{"formula": "orthorhombic Hf4Nb2O13", "sg": "Ima2, No. 46", "xc": "HSE", "calculated E_gap [eV]": 3.53}
{"formula": "orthorhombic La2NiTe6", "sg": "Amm2, No. 38", "case": "wavelength: 633, thickness: 10", "xc": "r²SCAN, for the best-conducting or the mean polarisation", "remark": "above a zero of ε1 at 2.24 eV that is too damped to count", "first plasmon energy E_p (best-conducting or mean polarisation) [eV]": 15.61}
{"formula": "cubic zinc telluride (ZnTe)", "sg": "F-43m, No. 216", "xc": "r²SCAN", "bulk modulus [GPa]": 50, "measured": "bulk modulus = 51 GPa"}
{"formula": "tetragonal BeO8SiTa2", "sg": "I-4m2, No. 119", "xc": "HSE", "calculated minimum direct energy gap [eV]": 4.87}
{"formula": "orthorhombic BaNbO4Tl", "sg": "P2_12_12_1, No. 19", "xc": "r²SCAN", "net spin moment [μB per atom]": 0.00}
{"formula": "tetragonal Pa2Ru4SnZn", "sg": "P4/mmm, No. 123", "xc": "r²SCAN", "volumetric mass density [g/cm3]": 12.30, "energy relative to the most stable decomposition products [meV/atom]": 115, "energy of cohesion [eV atom⁻¹]": 5.74, "total DOS at the Fermi energy [per eV per atom]": 0.358}
{"formula": "triclinic Al2CaMg3Na2S8", "sg": "P1, No. 1", "xc": "r²SCAN", "ε(0)": 6.4}
{"formula": "orthorhombic B2HfO5", "sg": "Pbcn, No. 60", "xc": "r²SCAN, of the electrons alone, at long wavelengths", "n_max − n_min": 0.148, "RI": 1.745}
{"formula": "CuBeSe2", "sg": "I-42d", "xc": "GGA-PBEsol", "bulk modulus [GPa]": 78}
{"formula": "tetragonal ordered Zr0.5Ti0.5RuRhAl", "sg": "I-42d, No. 122", "xc": "r²SCAN", "remark": "without scattering by electrons", "κ_L along a at room temperature (BTE, r2SCAN) [W/m·K]": 18.38, "lattice contribution to the thermal conductivity along b at room temperature (Boltzmann transport, r2SCAN meta-GGA) [W/m·K]": 18.38, "r2SCAN BTE lattice thermal conductivity along c at room temperature [W/m·K]": 16.44, "average lattice thermal conductivity κ_L at room temperature without isotope scattering (Boltzmann transport equation, r2SCAN) [W/m·K]": 18.71, "largest eigenvalue of κ_lat (r2SCAN, phonon BTE, T = 300 K) [W/m·K]": 18.38}
{"formula": "orthorhombic CaMnSb3", "sg": "Pbcm, No. 57", "case": "(1 2 1) facet", "xc": "r²SCAN", "surface energy γ [J m-2]": 0.56}
{"formula": "CsRbZrTe3", "sg": "P21/c", "xc": "r²SCAN", "volumetric mass density [g/cm3]": 4.31, "energy relative to the most stable decomposition products [meV/atom]": 5, "energy of cohesion [eV atom⁻¹]": 3.58}
{"formula": "ZnBeTe2", "sg": "I-42d", "xc": "r²SCAN+rVV10", "net spin moment [μB per atom]": 0.00}
{"formula": "2H-LiS2Ta", "sg": "P6_3/mmc, No. 194", "xc": "r²SCAN", "cell volume per atom [A^3/atom]": 15.7}
{"formula": "Os11IrSi12", "sg": "P4/mmm", "xc": "r²SCAN, quasi-harmonic to first order", "r²SCAN orientation-averaged coefficient of linear thermal expansion at room temperature [ppm/°C]": 7.4, "average linear thermal expansion coefficient from 300 to 1000 K calculated with r2SCAN [ppm/°C]": 8.0, "Grüneisen γ (300 K, r²SCAN)": 2.36, "r2SCAN thermal pressure coefficient at room temperature [MPa/K]": 6.85}
{"formula": "Zn3BeSe4", "sg": "R3m", "xc": "r²SCAN", "net spin moment [μB per atom]": 0.00}
{"formula": "GaSi2Se", "sg": "P-3m1", "xc": "r²SCAN+rVV10", "net spin moment [μB per atom]": 0.00}
{"formula": "CaC5", "sg": "Cmmm", "xc": "r²SCAN", "calculated E_gap [eV]": 0.00}
{"formula": "TlB4N4", "sg": "P2/m", "xc": "r²SCAN+rVV10", "volumetric mass density [g/cm3]": 4.52, "energy relative to the most stable decomposition products [meV/atom]": 69, "energy of cohesion [eV atom⁻¹]": 6.38, "total DOS at the Fermi energy [per eV per atom]": 0.11}
{"formula": "cubic Al3Ca2O6", "sg": "I-43m, No. 217", "xc": "r²SCAN", "cell volume per atom [A^3/atom]": 16.5}
{"formula": "LN-type zinc tin trioxide", "xc": "HSE", "calculated E_gap [eV]": 3.15, "measured": "band gap = 3.4 eV"}
{"formula": "cubic IrSi2", "sg": "Fm-3m, No. 225", "xc": "G0W0@r²SCAN", "inelastic lifetime τ of 2 eV electrons in the G0W0 approximation [fs]": 12.2, "mean free path for inelastic scattering of 2 eV electrons at the G0W0 level [nm]": 9.3, "mean free path for inelastic scattering of 5 eV electrons at the G0W0 level [nm]": 2.1, "G0W0 hole lifetime at 2 eV [fs]": 7.2, "G0W0 hole inelastic mean free path at 2 eV [nm]": 4.8}
{"formula": "monoclinic dichromium pentoxide (Cr2O5)", "sg": "C2/c, No. 15", "xc": "r²SCAN", "net spin moment [μB per atom]": 0.29}
{"formula": "BaSrV2O6", "sg": "P63/mmc", "xc": "r²SCAN", "calculated E_gap [eV]": 0.00}